Calculated properties

Calculations on TaNb2W3C5 (Cm, No. 8) with DFT-PBEsol yield a theoretical bandgap energy of 0.00 eV. Calculations on magnesium metagermanate ilmenite with PBE0@PBE yield a theoretical bandgap energy of 6.43 eV. In experiments on MgGeO3 (Pbca), the optical gap is 5.68 eV (polycrystal, 295 K, diffuse reflectance). Calculations on Nb2CO (P-6m2, No. 187) with DFT-PBE yield a theoretical bandgap energy of 0.00 eV. Calculations on the (100) surface of LiNiO2 (C2/m) (4.8 Å film) with DFT-PBE yield a theoretical bandgap energy of 0.27 eV. In experiments on bulk LiNiO2 (R-3m), the band gap is 0.4 eV (powder).